Calculated properties

* ZrNi₂In₅ (I4/mmm): SOGGA E_f -0.25 eV/atom
* C₄H₁₂I₄N₂ (P1̄): DFT-HSE06 (remark: without LO-TO splitting) highest Γ-point phonon frequency 3227 cm⁻¹
* cubic KCdF₃ (Pm3̄m): PBEsol+D3(BJ) cell volume per atom 16.5 Å3/atom [measured: KCdF3 (Pnma): volume = 16.13 Å³/atom (diffraction)]
* rhombohedral KNbO₃, (112̄0) in-plane biaxial strain of -1.5%: DFT (LDA) strain energy per atom 6.179 meV/atom, mean in-plane stress (negative in compression) -5.216 GPa
* Au4Sn3Sb (I4/mmm): PET-OMat-S (machine-learned potential) cell volume per atom 24.0 Å3/atom
* NiRhTe (F4̄3m): DFT-r2SCAN lowest zone-center optical phonon frequency (negative if imaginary) 146.2 cm⁻¹
* Ga₂Al₅Sb₇ (R3m): SevenNet-l3i5 (machine-learned potential) lowest zone-center optical phonon frequency (negative if imaginary) 22.39 cm⁻¹
* BaSr₂AlO₄F (I4/mcm), (110) in-plane biaxial strain of -2.4%: DFT-PBEsol cell volume per atom 14.1 Å3/atom
* Na₂SrSe₂ (P3̄m1), (112̄0) in-plane biaxial strain of +1%: HSE06+BSE n(589 nm) with excitonic effects 2.490
* ScTiHf₂Pd₁₂ (I4/mmm), -1.5% uniaxial strain parallel to [100]: DFT-r2SCAN mean density of states in a window of roughly ±0.4 eV centred on EF 0.150 states/eV per atom, strain energy per atom 2.836 meV/atom, σ_uniaxial (tensile > 0) -4.009 GPa
* Ta5Co4Mo (P4/mmm): r2SCAN-L cell volume per atom 14.7 Å3/atom
* CdSc₂Zr (P4/mmm): rSCAN mean density of states in a window of roughly ±0.2 eV centred on EF 0.941 states/eV per atom
* SiGe₈C (R3m): DFT-PBEsol (remark: doubtful: the k-mesh, or the interpolation on it, may be too coarse) mean density of states in a window of roughly ±0.2 eV centred on EF 0.071 states/eV per atom
* V₅Ge₃ (P6₃/mcm), -1% uniaxial strain parallel to [11̄00]: PET-OMat-S (machine-learned potential) strain energy per atom 0.493 meV/atom, σ_uniaxial (tensile > 0) -1.218 GPa
* CuCr4AlSe8 (F-43m), +2% uniaxial strain along [110]: DFT-HSE06 theoretical E_gap 0.90 eV
* ZrFe4Al8 (I4/mmm), at 5 GPa: MVS magnetization M 0.59 Bohr magnetons per atom